We ran DFT (PBE) on Hf$_2$GeSiO$_8$ (I-4, no. 82) (+2% biaxial strain parallel to (100)) and found that its c lattice constant is 10.77 angstrom, its mass per unit volume is 7.741 g/cc, its average nearest-neighbor distance is 1.803 angstrom, its distance from oxygen to the closest atom in its first coordination shell is 1.677 angstrom, its maximum distance from O to its first-shell neighbors is 1.797 angstrom and its strain component in the direction normal to (100) is -1.607 %. Measurements on Ca3In2As4 (Pnnm) find a = 6.595 Å (crystal structure determination, on the paper's own axes). Measurements on Ca3In2As4 (orthorhombic) find a density of 4.69 g/cm³ (calculated from X-ray cell). When the calcium indium arsenide Ca$_3$In$_2$As$_4$ (Pnnm, no. 58) is calculated with DFT (PBEsol), the lattice constant a is 6.517 angstrom, the unit-cell parameter b is 16.04 angstrom, the c lattice constant is 4.326 angstrom, the mass per unit volume is 4.771 g/cc and the average nearest-neighbor distance is 2.755 angstrom. We ran DFT (LDA) on the Hf-Co compound HfCo$_2$ (Fd-3m, no. 227) (at a pressure of 3 GPa) and found that its frequency of the lowest Γ-point optical mode (negative values denote imaginary frequencies) is 106.2 cm⁻¹. We ran DFT (LDA) on a 2D form of molybdenum rhenium telluride MoReTe$_4$ and found that its average DOS within approximately ±0.2 eV of the Fermi level is 0.364 states/eV per atom. When a 2D form of Mn$_2$AsPS$_6$ (+3% equibiaxial in-plane strain) is calculated with DFT (LDA) (remark: doubtful: the gap is so narrow that the bands may be crossed or inverted), the theoretical band gap is 0.05 eV. When a 2D form of Bi2SSeTe (in-plane strain: +0.75%, biaxial) is calculated with HSE03 (remark: doubtful), the electron affinity χ is 4.64 eV. When the Au-Cu-Sn compound Au$_3$Cu$_3$Sn$_2$ (R-3m, no. 166) is calculated with DFT (PBE), the mass per unit volume is 12.19 g/cc, the average nearest-neighbor distance is 2.772 angstrom, the lattice constant a is 4.589 angstrom, the c lattice constant is 22.83 angstrom and the average first-shell bond length around the Au site is 2.981 angstrom. When the vanadium zirconium niobium silicide VZr$_2$NbSi$_4$ (Pmmm, no. 47) is calculated with DFT (PBE), the frequency of the lowest Γ-point optical mode (negative values denote imaginary frequencies) is -74.63 cm⁻¹.